DFT results

[r2SCAN+U] monoclinic Li2Ba3UO6 in C2/m, #12: max. atomic-sphere spin moment ms = 0.90 Bohr magnetons
[r²SCAN] Cu(IO3)2 in P21: max. atomic-sphere spin moment ms = 0.69 Bohr magnetons, stabilization energy of the best altermagnetic state over the best competing magnetic state = -1.7 meV per magnetic atom
[r²SCAN] monoclinic Fe2Ni3Ir5 in C2/m, #12: max. atomic-sphere spin moment ms = 3.19 Bohr magnetons
[r2SCAN+rVV10] orthorhombic LuCmTe3 in Cmcm, #63: max. atomic-sphere spin moment ms = 6.86 Bohr magnetons
[r2SCAN+U] Ba3Zr2MoO9 in C2/m: max. atomic-sphere spin moment ms = 1.08 Bohr magnetons
[r²SCAN] rhombohedral TlRu(SO4)2 in R-3, #148: max. atomic-sphere spin moment ms = 0.64 Bohr magnetons
[r2SCAN+rVV10] monoclinic TlOsBr6 in C2/c, #15: max. atomic-sphere spin moment ms = 1.58 Bohr magnetons, stabilization energy of the best altermagnetic state over the best competing magnetic state = -18 meV per magnetic atom
[r2SCAN+U] CuCo2F9 in C2: max. atomic-sphere spin moment ms = 3.05 Bohr magnetons
[r2SCAN+rVV10] cubic Ce3GaBr3 in Pm-3m, #221: max. atomic-sphere spin moment ms = 1.09 Bohr magnetons
[r2SCAN+rVV10] OsTe2Cl12 in P-1: max. atomic-sphere spin moment ms = 1.14 Bohr magnetons
[r²SCAN] hexagonal NbCoIr in P6_3/mmc, #194: max. atomic-sphere spin moment ms = 1.09 Bohr magnetons
[r2SCAN+rVV10] RbMnBi in P4/nmm: max. atomic-sphere spin moment ms = 4.37 Bohr magnetons; vs experiment: ordered moment 4.24 μB (powder, for Mn, 4.2 K, neutron diffraction)